DFT results

At the PBE+U level, RbNa<sub>2</sub>Mn<sub>2</sub>F<sub>7</sub> [#139] shows a maximum spin magnetic moment on a single atom of 4.650 μB.
At the DFT (PBE) level, Ti<sub>2</sub>PtCu [#123] shows a V/N of 15.3 Å³/atom.
At the r2SCAN meta-GGA level, ordered Hf<sub>0.25</sub>Zr<sub>0.75</sub>Se<sub>2</sub> [#1] shows a V/N of 23.7 Å³/atom.
At the r2SCAN+D3(BJ) level, zinc sulfide (ZnS) [#181] shows an energy difference ΔE with respect to the zincblende phase of 176.7 meV/atom.
At the DFT-LDA level, Ga<sub>6</sub>P<sub>5</sub>As [#21] shows a harmonic average of the effective mass of holes over crystal directions of 0.179 m0.
When unstrained AlPS4 (P222) is measured, the volume is 23.99 Å³/atom (diffraction). At the PBE+D3(BJ) level, aluminum thiophosphate (AlPS<sub>4</sub>) [#112] (+1.6% biaxial strain in the (001) plane) shows a V/N of 23.5 Å³/atom.
At the CHGNet 0.3.0 (machine-learned potential) level, Al2NP [R3m] (remark: doubtful: it relaxed to a cell whose proportions differ from the given one's by over 8%; without LO-TO splitting) shows a highest optical phonon frequency at Γ of 449 cm⁻¹.
At the DFT (PBEsol) level, CoPtNi2 [Pmmm] shows a total magnetic moment per atom of 0.85 Bohr magnetons per atom.
According to PBE+U, CsNaMnO<sub>2</sub> [#66] has a total magnetic moment per atom of 0.00 Bohr magnetons per atom.
At the DFT (PBE) level, Ba<sub>3</sub>Ti<sub>2</sub>SnO<sub>9</sub> [#38] shows an effective mass of electrons of 2.34 m0.
At the PET-OMat-S (machine-learned potential) level, Mn<sub>3</sub>Co<sub>6</sub>Ga<sub>2</sub>Sb [#164] shows a single-crystal elastic constant C44 of 79.73 GPa.
At the DFT (PBE) level, AlIn3O6 [R3] (-0.8% biaxial strain in the (0001) plane) shows a V/N of 11.8 Å³/atom.
Experimentally, unstrained Ta2O5 (phase not stated) has a band gap of 4.2 eV (300 K). According to DFT (PBE), tantalum pentoxide (Ta<sub>2</sub>O<sub>5</sub>) [#65] (+1.5% uniaxial strain along [001]) has a calculated bandgap energy of 2.19 eV.
At the DFT (PBE) level, Na<sub>3</sub>CaLuSe<sub>4</sub> [#215] shows a V/N of 30.7 Å³/atom.
According to DFT-LDA, SnMoS<sub>2</sub>Se<sub>2</sub> [#156] (+1.5% biaxial strain in the (0001) plane, other dimensions held) has a near-Fermi-level density of states (DOS, window half-width ≈ 0.4 eV) of 0.220 states/eV per atom.
At the DFT (PBE) level, KInBr2 [P-3m1] shows a bulk modulus of 15 GPa.